When a neutral P vacancy (site 1 of 3) in In3P2As [C222] (24-atom cell) is calculated with HSEsol, the calculated widest gap near the Fermi level is 0.671 eV and the calculated gap between filled and empty levels is 0.000 eV.
When gamma-Mg$_{2}$SiO$_{4}$ is calculated with LDA, the calculated widest gap near the Fermi level is 4.951 eV and the calculated gap between filled and empty levels is 4.951 eV. When Mg2SiO4 (forsterite, Pnma) is measured, the band gap is 8.7 eV (300 K, normal-incidence specular reflectance).
When Si4Ge3Sn [P3m1] is calculated with PBEsol, the density of states within about 0.4 eV of the Fermi level is 0.102 states/eV per atom.
When a (11$\bar{2}$0) slab of trigonal Cd1 Hg2 S1 Te2 [P3m1] (9.1 Å film) is calculated with HSE06, the electron affinity is 4.16 eV.
When a 2D sheet of Bi1 Ge1 Sb1 Te4 is calculated with PBE (remark: doubtful), the electron affinity is 4.60 eV.
We ran HSE06@PBE on the (100) surface of SnHfO4 [Cmmm] (13.5 Å film) and found that its calculated band gap is 3.18 eV.
When a 2D sheet of monoclinic ordered InSe$_{0.5}$S$_{0.5}$ [Pm] (1 layer) is calculated with PBE+D3(BJ), the energy of formation is -0.47 eV/atom.
We ran PBE on a (11$\bar{2}$0) slab of rhombohedral As2 In5 N1 P2 [R3m] (6.2 Å film) and found that its mean distance to the nearest neighbour is 2.458 Å, its distance between the film's outermost nuclei is 4.958 Å and its shortest distance between two atoms is 2.104 Å.
When Ag is calculated with r²SCAN+rVV10, the density of states within about 0.4 eV of the Fermi level is 0.268 states/eV per atom, the shear modulus (Hill average) is 33.50 GPa, the Young's modulus (Hill average) is 91.52 GPa, the elastic constant C11 is 137.3 GPa, the elastic constant C12 is 101.9 GPa and the elastic constant C44 is 51.25 GPa. Experimentally, it has a shear modulus of 29 GPa (fcc), a Young's modulus of 76 GPa (fcc, 293 K), a C11 of 124 GPa (single crystal, 300 K), a C12 of 90 GPa (fcc, single crystal) and a C44 of 46.1 GPa (A1, single crystal, 298 K, adiabatic).
We ran PBEsol on a neutral vacant barium site in tetragonal Ba2 Nb1 O6 Zr1 [P4/mmm] (30-atom cell) and found that its density of states within about 0.4 eV of the Fermi level is 0.091 states/eV per atom.
When a sheet of CrSiTe3 is calculated with LAK, the largest spin moment on one atom is 3.319 μB.
When a (100) slab of monoclinic Al4 Mo1 Ti1 [P2/m] (18.3 Å film) is calculated with PBE, the mean distance to the nearest neighbour is 2.669 Å, the distance between the film's outermost nuclei is 16.58 Å and the shortest distance between two atoms is 2.614 Å.
When cubic B12 Zr1 [Fm$\bar{3}$m] is calculated with LDA, the calculated band gap is 0.00 eV. As measured, B12 Zr1 (Fm-3m) has a band gap of 0 eV (a metal, no gap).
When a (010) slab of monoclinic O2 Pb1 Zn1 [P2$_{1}$/m] (12.9 Å film) is calculated with r2SCAN, the mean distance to the nearest neighbour is 1.980 Å, the distance between the film's outermost nuclei is 10.20 Å and the shortest distance between two atoms is 1.797 Å.
When a 2D sheet of As2 Se3 is calculated with GLLB-SC, the calculated band gap is 2.63 eV.
We ran PBE on a (010) thin film of Si1 Zr1 (about 8 Å thick, with C for the outermost Si) and found that its density of states within about 0.2 eV of the Fermi level is 0.393 states/eV per atom.
We ran r2SCAN on tellurium substituting for arsenic (site 2 of 2) in orthorhombic ordered AlP$_{0.25}$As$_{0.75}$ [Pmm2] (1 in 12) and found that its calculated widest gap near the Fermi level is 1.655 eV and its calculated gap between filled and empty levels is 0.000 eV.
When a (100) slab of tetragonal ordered MgSn$_{0.5}$Si$_{0.5}$N$_{2}$ [I$\bar{4}$] (4.7 Å film) is calculated with PBE+D3 (remark: doubtful: it includes the strain energy of another functional's geometry), the surface energy is 1.81 J/m2.
We ran PET-OMat-S+D3(BJ) (machine-learned potential) on a 2D sheet of rhombohedral Bi1 S1 Se2 Y1 [R3m] (1 layer) and found that its cleavage energy is 0.36 J/m2.
We ran rev-vdW-DF2 on scandium substituting for hafnium in trigonal Hf1 Se2 [P$\bar{3}$m1] (under -1.5% of biaxial strain in the (0001) plane, 1 in 9) (remark: doubtful: it includes the strain energy of another functional's geometry) and found that its substitution energy is -0.03 eV.
We ran r2SCAN on hexagonal Ag1 N4 Sc2 Ti1 [P$\bar{6}$m2] and found that its density of states within about 0.4 eV of the Fermi level is 0.174 states/eV per atom.
We ran SevenNet-l3i5 (machine-learned potential) on monoclinic Ge1 Ni1 Ru1 Si1 [P2$_{1}$] and found that its energy of formation is -0.45 eV/atom.
When GeSi2C2Sn [P3m1] is calculated with MACE-MPA-0 (machine-learned potential), the elastic constant C44 is 26.46 GPa.
We ran GFN1-xTB (tight binding) on zinc-blende CuCl [F-43m] and found that its bulk modulus is 60 GPa. In experiments on it, the bulk modulus is 39.3 GPa (sphalerite).
When oxygen substituting for sulfur in sulphotsumoite (Bi$_{3}$Te$_{2}$S) (1 in 6) is calculated with PBE+D3, the calculated gap between filled and empty levels is 0.092 eV.
When a (100) slab of D023 HfAl$_{3}$ (3.9 Å film) is calculated with r2SCAN, the density of states within about 0.2 eV of the Fermi level is 0.492 states/eV per atom.
When orthorhombic N2 Ta1 W1 [Pmm2] (under +1% of biaxial strain in the (010) plane ({11-20} on the underlying hexagonal axes)) is calculated with PBE, the density of states within about 0.4 eV of the Fermi level is 0.409 states/eV per atom.
When chlorine substituting for sulfur in monoclinic ordered In$_{0.5}$Ga$_{0.5}$S$_{0.5}$Se$_{0.5}$ [Cm] (1 in 9) is calculated with PBE+D3(BJ), the lattice constant a is 11.33 Å, the lattice constant b is 3.915 Å, the lattice constant c is 4.360 Å, the mean distance from the doped site to its 3 nearest neighbours is 2.761 Å and the change in volume per atom is -2.326 %.
We ran r2SCAN on the (010) surface of NiAuSn8 [C222] (11.4 Å film) and found that its work function is 4.21 eV.
When MoIr3 [Pm-3m] is calculated with PBEsol, the volume is 14.3 Å³/atom. Experiment gives MoIr3 (P63/mmc) a volume of 14.29 Å³/atom (diffraction).
We ran LDA on neutral platinum on the tellurium site (next to 3 Pd) in rhombohedral Pd1 Pt1 Te2 [R3m] (28-atom cell) and found that its density of states within about 0.4 eV of the Fermi level is 0.516 states/eV per atom.
When orthorhombic Ge1 Hf4 O16 Si1 Sn1 Ti1 [Pmmm] is calculated with r2SCAN, the calculated band gap is 2.10 eV.